DFT results

When SrAuSb (P63/mmc) is measured, the volume is 27.40 Å³/atom (diffraction). Calculations on hexagonal SrAuSb (P-6m2) with HSE06 yield a V/N of 28.7 Å³ per atom.

Calculations on tetragonal Cu2SnSiP4 (I-4) with MACE-MPA-0 (machine-learned potential) yield a V/N of 20.0 Å³ per atom.

As measured, YSeF (Pnma) has a volume of 21.28 Å³/atom (diffraction). Calculations on tetragonal YSeF (P4/nmm) with PBEsol yield a V/N of 17.2 Å³ per atom.

With PBEsol, we obtain for tetragonal YPtAuAg (I-4m2) (+0.5% uniaxial strain along [001]) a V/N of 18.2 Å³ per atom.

As measured, unstrained ScVO4 (I41/amd) has a volume of 11.79 Å³/atom (296 K, diffraction). Calculations on ScVO4 (P2/c) (-1.6% uniaxial strain along [010]) with PET-MAD-S 1.6+D3(BJ) (machine-learned potential) yield a V/N of 10.0 Å³ per atom.

With PET-OMat-S (machine-learned potential), we obtain for tetragonal Mg3Zn3S4Se2 (P4mm) a V/N of 18.3 Å³ per atom.

With HSE06, we obtain for cubic CuZn3Te4 (P-43m) (-1% biaxial strain in the (110) plane) a V/N of 27.7 Å³ per atom.

In the lab, GeTe (Fm-3m) shows a volume of 27.16 Å³/atom (diffraction). With PBEsol, we obtain for hexagonal GeTe (P63/mmc) a V/N of 26.3 Å³ per atom.

Experiment gives unstrained AlPO4 (P3121) a volume of 12.89 Å³/atom (diffraction). Calculations on monoclinic AlPO4 (P21) (-2.4% biaxial strain in the (001) plane) with r2SCAN yield a V/N of 14.7 Å³ per atom.

With LDA+SOC, we obtain for tetragonal Fr2RbH3 (I4/mmm) a V/N of 27.9 Å³ per atom.

With HSE06, we obtain for Y2IrSi (Amm2) (-1% uniaxial strain along [001]) a V/N of 21.9 Å³ per atom.

Calculations on orthorhombic MgPd5 (Cmmm) (-1.2% biaxial strain in the (001) plane) with rMS-RPBEl yield a V/N of 14.9 Å³ per atom.